| Compound | Symmetry | Case | experiment | Functional | Remark | Volume [Å³ per atom] |
|---|---|---|---|---|---|---|
| NbYSr2O6 | P21/c, No. 14 | - | volume 14.05 Å³/atom (293 K, diffraction) | r2SCAN | - | 14.1 |
| Nb3In0.25Bi0.75 | Pm-3n, No. 223 | random alloy | - | r2SCAN | - | 19.1 |
| HfZrO4 | P-4m2 | - | - | r2SCAN | - | 11.2 |
| VGaO3 | C2/c, No. 15 | random alloy | - | r²SCAN+U | - | 9.9 |
| CaFe0.75Mg0.25Si2O6 | C2/c, No. 15 | random alloy | - | r²SCAN+U | - | 11.2 |
| Ba2LaNb0.75Bi0.25O6 | C2/m, No. 12 | random alloy | - | r2SCAN | - | 16.4 |
| In3P2O8 | I-43d, No. 220 | - | volume 13.34 Å³/atom (293 K, diffraction) | r2SCAN | - | 13.4 |
| GeSe0.875Te0.125 | Pnma, No. 62 | random alloy | - | r²SCAN+rVV10 | - | 24.3 |
| NbHf3C4 | R-3m, No. 166 | - | - | r2SCAN | - | 12.2 |
| Pt0.952Ti0.048Se2 | P-3m1 | random alloy | - | r²SCAN+rVV10 | - | 21.5 |
| Ni0.75Mg0.25TiO3 | R-3, No. 148 | random alloy | - | r²SCAN+U | - | 10.2 |
| PuHBrCl | R3m, No. 160 | - | - | r²SCAN+rVV10 | - | 22.2 |
| SrH4S3O12 | P-1, No. 2 | - | - | r²SCAN+rVV10 | - | 11.6 |
| Sr0.938Ru0.062O | Fm-3m, No. 225 | random alloy | - | r2SCAN | - | 16.5 |
| AuZrHf | I4mm, No. 107 | - | - | r2SCAN | - | 20.7 |
| Ge0.233In0.767Te | Fm-3m, No. 225 | random alloy | - | r²SCAN+rVV10 | - | 28.9 |
| Mg2Ge0.943C0.057 | Fm-3m, No. 225 | random alloy | - | r2SCAN | - | 21.1 |
| TaKOBr4 | C2, No. 5 | - | - | r²SCAN+rVV10 | - | 26.8 |
| CaBaSbI | R-3m, No. 166 | - | - | r²SCAN+rVV10 | - | 42.3 |
| BaTeS3 | Pnma, No. 62 | - | - | r²SCAN+rVV10 | - | 28.2 |
| κ-Ga2O3 | Pna21 | - | Ga2O3 (C2/m): volume 10.44 Å³/atom (273 K, diffraction) | r2SCAN | - | 10.2 |
| Ni1.25Mg0.75V2O7 | P21/c, No. 14 | random alloy | - | r²SCAN+U | - | 11.5 |
| Bi7Nb3O18 | P1 | - | - | r2SCAN | - | 14.7 |
| NbRhSr2O6 | R-3, No. 148 | - | - | r2SCAN | - | 12.5 |
| CuIn0.367Sc0.633O2 | R-3m, No. 166 | random alloy | - | r2SCAN | - | 13.1 |
| Cu2ZnSiSe3.583S0.417 | Pmn21 | random alloy | - | r2SCAN | - | 20.8 |
| RuCa4O6 | R-3c, No. 167 | - | - | r2SCAN | - | 12.7 |
| Ti0.5Re0.5 | P63/mmc, No. 194 | random alloy | - | r2SCAN | The cell didn't keep the structure that is given, since the atoms of one kind of site moved 0.41 Å together, its atoms lie 0.37 Å (rms) from their sites and it was strained by 11%, so its values are those of a distorted form | 15.2 |
| Au0.476Pt0.524Al2 | Fm-3m, No. 225 | random alloy | - | r2SCAN | - | 17.6 |
| V3Mn3Ag2O12 | C2/c, No. 15 | - | - | r²SCAN+U | - | 12.4 |
| HgPF6Br | P1, No. 1 | - | - | r²SCAN+rVV10 | - | 15.3 |
| HfS3 | P21/m, No. 11 | - | - | r²SCAN+rVV10 | - | 20.4 |